First-principles data

With DFT (LDA), we obtain for a (110)-oriented Ni7Cu3 surface (#12) (10.1 Å slab) (remark: doubtful: it includes the strain energy of another functional's geometry) a surface energy of 3.1 J/m2. With r2SCAN+SOC, we obtain for HfAgAu3 (#38) (remark: doubtful: it includes the strain energy of another functional's geometry) a formation energy of -0.3 eV/atom. With PET-OMat-S (machine-learned potential), we obtain for NiAgCu2 (I4/mmm) (remark: without LO-TO splitting) a highest zone-center phonon frequency of 234 cm-1. With DFT-PBEsol, we obtain for the (10-11) surface of Ru4Rh (P-3m1) (9.3 Å film) a work function of 4.8 eV. Calculations on Zn2Al3GaSe8 (R-3m) with MACE-MPA-0+D3(BJ) (machine-learned potential) yield a bulk modulus of 79 GPa. With PBEsol+DMFT, we obtain for a neutral native S interstitial (S(i)) in La3CrAlS7 (#173) (24-atom supercell) a largest lasting moment of a d shell in the paramagnet of 3.800 μB and a largest instantaneous moment of a d shell of 3.926 μB. With hybrid DFT (HSE06), we obtain for the (101) surface of HfTa4Si3 (I4/mcm) (6.8 Å film) (remark: doubtful: it includes the strain energy of another functional's geometry) a surface energy of 2.1 J/m2. Calculations on P substituting for Se in Ba4SbSe2Br (I4/mmm) (1 in 8) with hybrid DFT (HSE06) yield a calculated widest gap near the Fermi level of 1.230 eV and a calculated gap between filled and empty levels of 0.000 eV. With SOGGA, we obtain for a (10-10)-oriented CaAg2In surface (#194) (8.2 Å slab) a work function of 3.4 eV. Calculations on ordered Al0.5In0.25Ga0.25N (#82) with BLYP+D3(BJ) yield a volume of 12 Å³/atom. Calculations on ordered K1.25Li0.75O (#215) with DFT-PBEsol (remark: doubtful) yield a hole mass (harmonic mean over directions) of 6.631 m_e. With PET-OMat-S (machine-learned potential), we obtain for VZnGa2 (#119) a volume of 15 Å³/atom. Calculations on CrSbS3 (#62) with DFT-PBEsol yield a net magnetic moment of 0.6 μB/atom. Calculations on NbFeNiGa (I-4m2) with DFT-PBEsol yield a bulk modulus of 216 GPa. Calculations on a Pt substitutional on Ni (Pt(Ni)) (6-fold site) in La7Ni16 (#42) (substituted fraction x = 1/32) with hybrid DFT (HSE06) yield a substitution energy of -1.6 eV. With HSEsol, we obtain for a (100)-oriented SrRhGa3 surface (#107) (8.7 Å slab) a calculated band gap of 0.0 eV. Calculations on the (110) surface of In3Ga2Te5 (I4/mmm) (9.1 Å film) with DFT-PBEsol yield a calculated band gap of 0.0 eV. In the lab, MgZn2O3 (alloy, P63mc) shows a band gap of 3.99 eV (film, optical transmission). With DFT (r2SCAN), we obtain for the (10-10) surface of MgZn2O3 (P-3m1) (7.8 Å film) a calculated smallest direct gap of 1.341 eV. With revTPSS, we obtain for a C substitutional on N (C(N)) (site 2 of 7) in Al3B4N7 (#160) (with 4.76% carbon) a net spin moment of the cell of 1 μB and a largest spin moment on one atom of 0.306 μB. Calculations on an O substitutional on P (O(P)) (9-fold site) in CaRu6P4 (#187) (substituted fraction x = 1/12) with DFT (r2SCAN) yield a lattice constant a of 6.897 Å, a lattice constant c of 3.694 Å, a mean distance from the doped site to its 9 nearest neighbours of 2.398 Å and a change in volume per atom of -0.602 %. With r2SCAN+rVV10, we obtain for neutral H at an interstitial site (H(i)) in TaMoS2Te2 (#6) (24-atom supercell) a largest shift of a host atom of 0.069 Å. Calculations on a (11-20)-oriented BaIr surface (#166) (8.7 Å slab) with DFT (r2SCAN) yield a net magnetic moment of 0.3 μB/atom. With GAM, we obtain for ZrTaCo4 (#216) a density of states within about 0.4 eV of the Fermi level of 1.548 states/eV per atom, a spin polarisation near the Fermi level of -27.82 % and a largest spin moment on one atom of 1.331 μB. With SOGGA, we obtain for a neutral missing Au atom (v(Au)) in MnAu2Al (#194) (32-atom supercell) a density of states within about 0.4 eV of the Fermi level of 0.407 states/eV per atom, a spin polarisation near the Fermi level of -17.63 %, a net spin moment of the cell of 33.41 μB and a largest spin moment on one atom of 4.093 μB.